Calculated properties

MnV₅Si₂ [P4̄m2], +1.5% uniaxial strain parallel to [001] by PET-MAD-S 1.6 (machine-learned potential) -> mean atomic volume 12.5 Å^3/atom
Ga2AlB2N5 [R3m], at 3 GPa by DFT-r2SCAN -> mean atomic volume 8.9 Å^3/atom
ordered W₀.₅Mo₀.₅STe [P3̄m1] by rev-vdW-DF2 -> mean atomic volume 21.5 Å^3/atom
Cs4TlBi3 [Pmm2] by PET-MAD-S 1.6 (machine-learned potential) -> mean atomic volume 51.6 Å^3/atom
Cd5MgS3Se3 [P3m1] by SevenNet-l3i5 (machine-learned potential) -> mean atomic volume 27.5 Å^3/atom
Au₂Pd [C2/m], -2.4% uniaxial strain parallel to [010] by EAM (force field) -> mean atomic volume 16.2 Å^3/atom
ordered ZnSe₀.₂Te₀.₈ [I4̄m2] by DFT-r2SCAN -> mean atomic volume 27.3 Å^3/atom
C₁₀H₁₂As₂O₄ [P1̄] by rVV10 -> mean atomic volume 10.7 Å^3/atom
Li4Sr4As3P [Pm], at 3 GPa by DFT-r2SCAN -> mean atomic volume 21.4 Å^3/atom
Rh₃W [Pm3̄m] by vdW-DF-cx -> mean atomic volume 14.1 Å^3/atom [observed: Rh3W (P63/mmc): volume = 14.00 Å³/atom (diffraction)]
InGa6P7 [I-4m2], +2% biaxial strain in the (110) plane by PET-OMat-S (machine-learned potential) -> mean atomic volume 22.1 Å^3/atom
Mo₂V₃Zr₂ [R3̄m] by DFT-r2SCAN -> mean atomic volume 16.3 Å^3/atom
IrFeN₄ [P2₁2₁2] by DFT-HSE06 -> mean atomic volume 8.2 Å^3/atom
AuCuIn2Bi4 [P3m1] by DFT-r2SCAN -> mean atomic volume 27.5 Å^3/atom
ordered Sc₀.₂₅In₀.₂₅Al₀.₅N [Cmmm], under 6 GPa pressure by DFT-r2SCAN -> mean atomic volume 10.1 Å^3/atom
ordered GaTe₀.₅Se₀.₅ [P3m1], P3m1-type order, 33% pairs of dissimilar atoms by r²SCAN+D3(BJ) -> mean atomic volume 27.4 Å^3/atom